Simulation summary

Ca2 Mo1 O8 W1 (I-4)
functional: PET-OMAD-S (machine-learned potential)
bulk elastic modulus: 82 GPa

CdO (Fm-3m)
functional: GGA-PBEsol
longitudinal sound speed in the polycrystalline material: 5.087 km s⁻¹
transverse elastic wave velocity in the polycrystal: 2.450 km s⁻¹
elastic Debye temperature θ_D: 348.4 K
expt.: Debye temperature = 415 K (cubic)

CrB-type CaSi (Cmcm), at 4 GPa
functional: GGA-PBE
electronic density of states near the Fermi level (within about 0.2 eV): 0.448 states/eV per atom

As1 B2 Sb1 (P-4m2), (001) biaxial strain, ε = -2.25%
functional: PBE0
computed lowest direct band-gap energy E_dir: 2.296 eV

wurtzite silicon carbide, under 10 GPa
functional: GGA-PBEsol
bulk elastic modulus: 261 GPa
expt.: SiC (3C, F-43m) at ambient pressure: bulk modulus = 227 GPa (Raman)

C2 Ga1 Sc2 (I4/mmm)
functional: r²SCAN
formation energy: -0.54 eV atom⁻¹

YScInN3 (P3m1)
functional: B3LYP
computed lowest direct band-gap energy E_dir: 3.627 eV

CsCl-type IrAl
functional: r²SCAN
average band velocity magnitude at E_F: 4.197 10⁵ m/s

zinc blende boron phosphide (F-43m), -0.5% strain applied along the [110] axis
functional: GFN1-xTB (tight binding)
computed lowest direct band-gap energy E_dir: 3.123 eV
expt.: BP (F-43m): smallest direct gap = 4.25 eV (film, photo- and electroreflectance)

rock salt cesium hydride (Fm-3m)
functional: GGA-PBEsol
remark: without LO-TO splitting
ω_max(Γ): 402 cm⁻¹

Ta1 Ti1 W2 (P4/mmm)
functional: MACE-MPA-0 (machine-learned potential)
remark: without LO-TO splitting
ω_max(Γ): 227 cm⁻¹

AlB2-type scandium diboride, under 5 GPa
functional: GGA-PBEsol
a-axis length: 3.106 Å
c: 3.454 Å
crystal density: 3.830 g cm⁻³
average nearest-neighbour interatomic distance: 2.026 Å
distance from boron to the closest atom in its first coordination shell: 1.793 Å
longest B–neighbour distance in the first coordination sphere: 1.793 Å
expt.: ScB2 (AlB2 type, P6/mmm) at ambient pressure: density = 3.642 g/cm³; ScB2 (P6/mmm) at ambient pressure: a = 3.15, c = 3.52 Å (diffraction)

NbVN2 (P-6m2)
functional: LDA
formation energy: -1.54 eV atom⁻¹

Nb4Ru2CN (P-3m1)
functional: r²SCAN
second-order elastic constant C33: 457.3 GPa
second-order elastic constant C44: 56.17 GPa
polycrystalline Poisson's ratio ν (Hill average): 0.355
longitudinal sound speed in the polycrystalline material: 6.338 km s⁻¹
transverse elastic wave velocity in the polycrystal: 3.001 km s⁻¹
elastic Debye temperature θ_D: 419.7 K

NaCl-type sodium bromide
functional: LDA
cell volume per atom: 24.6 Å3/atom
expt.: volume = 26.65 Å³/atom (305 K, diffraction)

YPS4 (I-4)
functional: GGA-PBEsol
elastic Debye temperature θ_D: 276.0 K